Crystal  Symmetry  Case  Theory  Result  measured
LiScPtSn  F-43m, No. 216  biaxial ε∥ = +3%, (001) plane  HSEsol  theoretical direct gap Eg,dir 1.578 eV  -
Pb4CdS4Se  R3m, No. 160  -  r2SCAN meta-GGA  theoretical direct gap Eg,dir 0.840 eV  -
CsTiO6Cl  P312, No. 149  biaxial ε∥ = +2.4%, (0001) plane  B1WC  theoretical direct gap Eg,dir 2.700 eV  -
Na2LiRhH6  P-3m1, No. 164  biaxial ε∥ = -0.8%, (0001) plane  DFT (PBEsol)  theoretical direct gap Eg,dir 2.978 eV  -
ordered Mg0.75Zn0.25O  Pm-3m, No. 221  [111] axis strained uniaxially by -3%  r²SCANh  theoretical direct gap Eg,dir 5.170 eV  -
BaAl2Te2Se2  Pnc2, No. 30  -  DFT (PBEsol)  theoretical direct gap Eg,dir 2.170 eV  -
LiHg2AlSe4  I-4, No. 82  -  TASK  theoretical direct gap Eg,dir 2.093 eV  -
LuTlS2  R-3m, No. 166  lattice parameters set to LuTlSe2 values  PBE0@PBE  theoretical direct gap Eg,dir 3.740 eV  -
Sr2ZnAs2  P3m1, No. 156  -  TASK  theoretical direct gap Eg,dir 0.258 eV  -
ScWN3  R3c, No. 161  -  DD-r²SCANH  theoretical direct gap Eg,dir 2.394 eV  -
alpha-SnS  Pnma  at 3 GPa  HSE06 hybrid DFT  theoretical direct gap Eg,dir 1.294 eV  SnS (orthorhombic, Pnma) at ambient pressure: smallest direct gap 1.3 eV
TeSe2  C2/m, No. 12  -  PBEsol+D3(BJ)  theoretical direct gap Eg,dir 0.742 eV  -
isokite (CaMgPO4F)  -  under +3.38% shear between [100] and [010]  SCAN+rVV10  theoretical direct gap Eg,dir 6.467 eV  -
NaCl-type lanthanum nitride  -  -  GW (G0W0 from HSE06)  theoretical direct gap Eg,dir 0.539 eV  -
MgB2GeN4  I-42m, No. 121  +2.4% strain along the [100] axis, no transverse cell relaxation  HSE06 hybrid DFT  theoretical direct gap Eg,dir 4.352 eV  -
Na2YSbTe4  P2/m, No. 10  -  DFT-LDA  theoretical direct gap Eg,dir 1.204 eV  -
zinc orthovanadate  P-1, No. 2  P = 10 GPa  optB88-vdW+U  theoretical direct gap Eg,dir 2.820 eV  Zn3V2O8 (Cmce) at ambient pressure: band gap 2.96 eV (powder, UV-vis absorption edge with integrating sphere)
B4 magnesium selenide  -  [11-20] axis strained uniaxially by -0.75%  DD-PBE0  theoretical direct gap Eg,dir 4.102 eV  unstrained MgSe (zinc blende, F-43m): band gap 4.05 eV (300 K)
bixbyite indium oxide  -  biaxial ε∥ = +3%, (111) plane  DFT-LDA  theoretical direct gap Eg,dir 0.774 eV  unstrained In2O3 (Ia-3): optical gap 3.7 eV (roughly, the onset of strong absorption, above a weak onset, at an unstated temperature)
MgCdO2  I-42d  at 12 GPa  r2SCAN meta-GGA  theoretical direct gap Eg,dir 2.025 eV  -
strontium titanate  P2_1/m, No. 11  [001] axis strained uniaxially by -1.5%  HISS  theoretical direct gap Eg,dir 6.745 eV  unstrained SrTiO3 (cubic perovskite, Pm-3m): smallest direct gap 3.75 eV
CsScS2  P63/mmc  -1.5% uniaxial strain along [1-100]  DFT (PBEsol)  theoretical direct gap Eg,dir 2.346 eV  -
Sr2AuAs  Fm-3m, No. 225  -  RS-DDH  theoretical direct gap Eg,dir 0.960 eV  -
Li2CdSiSe4  I-4, No. 82  -  AM05  theoretical direct gap Eg,dir 2.497 eV  -
ZnAl2GeN4  Pm, No. 6  lattice parameters set to ZnAl2SnN4 values  GW (G0W0 from r²SCAN)  theoretical direct gap Eg,dir 2.801 eV  -
monoclinic yttrium oxide  -  -  DD-RSH-CAM  theoretical direct gap Eg,dir 7.281 eV  Y2O3 (Ia-3): band gap 5.6 eV (approximate)
C40 CrSi2  P6222  -3% biaxial strain in the (0001) plane, other dimensions held  HSE06 hybrid DFT  theoretical direct gap Eg,dir 1.752 eV; strain energy Es 38.60 meV atom⁻¹; mean in-plane stress (negative in compression) -19.48 GPa  unstrained CrSi2 (P6222): smallest direct gap 0.67 eV (optical absorption)
magnesium acetylide  C2/m, No. 12  -  WC  theoretical direct gap Eg,dir 3.316 eV  -
La3Au3Bi2SbH3  R3, No. 146  -  DFT (PBEsol)  theoretical direct gap Eg,dir 0.633 eV  -
LiAgCdSiSe3Te  P1  -  r2SCAN meta-GGA  theoretical direct gap Eg,dir 1.444 eV  -
In3GaP3As  Amm2  -  r²SCANh  theoretical direct gap Eg,dir 1.332 eV  -
HRhS2  Pmn2_1, No. 31  -  DD-RSH-CAM  theoretical direct gap Eg,dir 1.764 eV  -